Simulation summary

* LaScPtCoZn4 (space group Amm2): HSE06 density of states within about 0.2 eV of the Fermi level 0.394 states/eV per atom
* YbPt (space group Pm-3m, No. 221), +2.4% biaxial strain in the (111) plane: r2SCAN (remark: doubtful: the average over energy may be far from the value at the Fermi level itself, and can even change the other way) density of states within about 0.2 eV of the Fermi level 9.858 states/eV per atom
* Fe4Rh (space group I4/m, No. 87): WC density of states within about 0.2 eV of the Fermi level 0.922 states/eV per atom, spin polarisation near the Fermi level 12.24 %, largest spin moment on one atom 2.522 μB
* Rh8Au (space group I4/mmm, No. 139): WC density of states within about 0.2 eV of the Fermi level 1.571 states/eV per atom
* In2B2NAs3 (space group Amm2, No. 38), at 6 GPa: BLYP (remark: doubtful) density of states within about 0.2 eV of the Fermi level 0.445 states/eV per atom
* TiPdAu6 (space group C2/m, No. 12), -1% uniaxial strain along [100]: r2SCAN density of states within about 0.2 eV of the Fermi level 0.549 states/eV per atom, energy relative to the unstrained cell 0.437 meV/atom, uniaxial stress, positive in tension -0.825 GPa
* ZnBiP (space group P3m1, No. 156): HSE06 density of states within about 0.2 eV of the Fermi level 0.310 states/eV per atom, mean Fermi velocity 9.074 10⁵ m/s
* Ni3Te4 (space group R-3m, No. 166), at 10 GPa: PBEsol density of states within about 0.2 eV of the Fermi level 0.628 states/eV per atom
* Ge3SiC (space group Cm, No. 8): PBEsol density of states within about 0.2 eV of the Fermi level 0.063 states/eV per atom
* Ba2Zn2GeSn (space group P-6m2), +1.5% uniaxial strain along [0001]: r2SCAN density of states within about 0.2 eV of the Fermi level 0.239 states/eV per atom, uniaxial stress, positive in tension 0.815 GPa
* Ta4Mo3 (space group I4/mmm, No. 139), -2% uniaxial strain along [100]: PBEsol density of states within about 0.2 eV of the Fermi level 0.760 states/eV per atom, energy relative to the unstrained cell 5.402 meV/atom, uniaxial stress, positive in tension -5.654 GPa
* VAg3 (space group I4/mmm, No. 139): mBEEF (remark: not the ground state) density of states within about 0.2 eV of the Fermi level 0.554 states/eV per atom, mean Fermi velocity 4.513 10⁵ m/s, spin polarisation near the Fermi level 14.67 %, largest spin moment on one atom 2.495 μB
* TaAl8 (space group I4/mmm), on the lattice of CrAl8: PBEsol+SOC density of states within about 0.2 eV of the Fermi level 0.536 states/eV per atom
* niobium disulfide (space group R-3m, No. 166), +3% uniaxial strain along [1-100]: HSE06+D3(BJ) density of states within about 0.2 eV of the Fermi level 0.468 states/eV per atom, mean Fermi velocity 5.701 10⁵ m/s, energy relative to the unstrained cell 8.008 meV/atom, uniaxial stress, positive in tension 4.341 GPa
* Ti3S4Te2 (space group C2/m, No. 12), on the lattice of Hf3S4Te2: optB88-vdW (remark: doubtful: the average over energy may be far from the value at the Fermi level itself, and can even change the other way) density of states within about 0.2 eV of the Fermi level 0.423 states/eV per atom
* SnMoS4 (space group Cm): vdW-DF-cx density of states within about 0.2 eV of the Fermi level 0.361 states/eV per atom
* HfRu2Cu (space group P4/mmm), at 8 GPa: r2SCAN density of states within about 0.2 eV of the Fermi level 1.015 states/eV per atom, mean Fermi velocity 3.679 10⁵ m/s
* kagome iron germanide: BEEF-vdW density of states within about 0.2 eV of the Fermi level 0.837 states/eV per atom, spin polarisation near the Fermi level -36.23 %, largest spin moment on one atom 1.493 μB; vs expt.: ordered moment 1.5 μB (B35-type hexagonal kagome (CoSn type), single crystal, for Fe, neutron scattering)
* Ru4Ni (space group I4/m, No. 87): PBEsol (remark: doubtful) density of states within about 0.2 eV of the Fermi level 1.044 states/eV per atom
* yttrium disilicide (space group I4_1/amd, No. 141), on the lattice of USi2: PBEsol density of states within about 0.2 eV of the Fermi level 0.427 states/eV per atom
* Nb2Se3 (space group P2_1/m, No. 11), +3% shear strain between [001] and [010]: MS-PBEl density of states within about 0.2 eV of the Fermi level 0.469 states/eV per atom
* NbWMoSe6 (space group Cm, No. 8), at 2 GPa: HSE06+D3(BJ) density of states within about 0.2 eV of the Fermi level 0.302 states/eV per atom
* IrPd2NiSi4 (space group Pm, No. 6): HSE06 density of states within about 0.2 eV of the Fermi level 0.164 states/eV per atom
* La4Co2ZnCd2 (space group Pm), +3% biaxial strain in the (001) plane, other dimensions held: r2SCAN density of states within about 0.2 eV of the Fermi level 0.764 states/eV per atom, energy relative to the unstrained cell 14.06 meV/atom, mean in-plane stress, positive in tension 2.937 GPa